Calculated properties

Y₄CS₃(100) slab (space group I4/mmm), 10.8 Å slab; PBEsol; density of states within about 0.2 eV of the Fermi level 0.279 states/eV per atom
lanthanum scandium oxide (space group P2₁/m); SevenNet-l3i5+D3(BJ) (machine-learned potential); volume 15.7 Å³/atom [lab value: LaScO3 (Pnma): volume = 13.31 Å³/atom (diffraction)]
HfCu8In3 (space group P3m1), neutral In vacancy (next to 12 Cu and 4 In), 36-atom cell; r2SCAN; mean outward shift of the defect site's first shell of neighbours -0.050 Å; largest shift of a host atom 0.320 Å
Ti3CrN4 (space group R-3m), (11-20) surface, 5.9 Å film; r2SCAN; density of states within about 0.2 eV of the Fermi level 0.352 states/eV per atom; spin polarisation near the Fermi level -6.55 %; largest spin moment on one atom 3.176 μB
Zr₃Ti₂Sb₃ (space group P6₃/mcm), niobium substitutional on titanium, substitution level 1/8; r2SCAN; density of states within about 0.4 eV of the Fermi level 0.828 states/eV per atom
ZrSe (space group P4/nmm); PBEsol; density of states within about 0.4 eV of the Fermi level 0.589 states/eV per atom
InGaNb₂O₈ (space group P2); SevenNet-0 (machine-learned potential); shear modulus (Hill average) 53.74 GPa; Young's modulus (Hill average) 145.3 GPa; highest zone-centre vibration of the computed cell 767.6 cm⁻¹; energy of mixing from InNbO4 and GaNbO4 in the P2/c structure 13.68 meV/atom; Poisson's ratio (Hill average) 0.352; longitudinal speed of sound in a polycrystal 6.361 km/s
Ti₂Rh₂AsP (space group P-4m2); HSE06; volume 15.9 Å³/atom
ScIrAu₂ (space group P4/mmm), hafnium substitutional on scandium, substitution level 1/8; PBEsol; density of states within about 0.4 eV of the Fermi level 0.209 states/eV per atom
Zr4NiS8 (space group C2/m), neutral S vacancy (site 3 of 3), 26-atom cell; PBEsol; density of states within about 0.4 eV of the Fermi level 0.406 states/eV per atom
HfZrTi₂S₈ (space group C2/m), 2D form, 1L nanosheet; HSE06+D3; calculated smallest direct gap 1.283 eV
Li2CuO2 (space group C2/m); HSE06 (remark: doubtful); calculated widest gap near the Fermi level 2.937 eV
Hf₆Zr₂CN₇ (space group Pmmm), neutral zirconium vacancy defect (next to 2 C and 4 N), cell size N_atoms = 32; r2SCAN; mean outward shift of the defect site's first shell of neighbours 0.056 Å; largest shift of a host atom 0.127 Å
Fe2Co5Ni2Si (space group P4/mmm), (110) surface, 6.9 Å film; BEEF-vdW; density of states within about 0.2 eV of the Fermi level 1.035 states/eV per atom; spin polarisation near the Fermi level -65.54 %; largest spin moment on one atom 2.870 μB
CaYIr(110) slab (space group F-43m), 7.1 Å slab; optB86b-vdW; ionization potential 3.35 eV
Ti2CSb (space group R-3m), (11-20) surface, 9.6 Å film; HISS; work function 4.11 eV
HfRu₂FeC (space group P2/m); PBEsol; density of states within about 0.4 eV of the Fermi level 0.510 states/eV per atom
W₂CrS₄Se₂ (space group P3m1), neutral chromium self-interstitial, cell size N_atoms = 36; PBEsol+DMFT; largest lasting moment of a d shell in the paramagnet 4.528 μB; largest instantaneous moment of a d shell 4.585 μB
SrZn₃Ga (space group I4mm), germanium substitutional on gallium, substitution level 1/5; HSE06; substitution energy -0.31 eV
FePt₄Pd₄(110) slab (space group I4/mmm), 5.8 Å slab; r2SCAN; work function 5.09 eV
SrAg₄(100) slab (space group I4/mmm), 4.3 Å slab; r2SCAN (remark: doubtful); density of states within about 0.2 eV of the Fermi level 0.159 states/eV per atom
Zr₄Pd₂Bi₃Sb₃ (space group Fmm2); PET-OMat-S (machine-learned potential); volume 23.8 Å³/atom
Ba8SbAs3H4 (space group I4mm); r2SCAN; electron effective mass 0.28 m_e
Mn2SnPb3 (space group Fmm2); r2SCAN (remark: doubtful: it includes the strain energy of another functional's geometry); formation energy 0.13 eV/atom
Sn₃Ge₃Si (space group Cm), nitrogen substitutional on germanium (site 3 of 6), x_N = 8.33%; mBEEF; density of states within about 0.4 eV of the Fermi level 0.165 states/eV per atom
L10 MnNi (space group P4/mmm); PBEsol; magnetic moment 2.15 μB/atom
Sc₂RuBi(110) slab (space group P4/mmm), 9.2 Å slab; EV93 (remark: doubtful); density of states within about 0.2 eV of the Fermi level 0.781 states/eV per atom
ScGeTe (space group P4/nmm), (100) surface, 13.4 Å film; PBEsol; surface energy 1.08 J/m2
cesium tetrafluoroaurate(III) (space group C2/m); HSE06; calculated widest gap near the Fermi level 4.499 eV; calculated gap between filled and empty levels 4.499 eV
MgRhZn, (001) slab, roughly 14 angstroms thick, using the ordered phase's crystallographic axes, outermost magnesium atoms replaced by cadmium; mBEEF; density of states within about 0.2 eV of the Fermi level 0.419 states/eV per atom
Sr₃In₇Ga₄ (space group P-1), mercury substitutional on indium (5-fold site), substitution level 1/14; r2SCAN; density of states within about 0.4 eV of the Fermi level 0.345 states/eV per atom
CaMn2NP, (100) film, about 7 Å thick (on the ordered crystal's own axes); r2SCAN; magnetic moment 0.84 μB/atom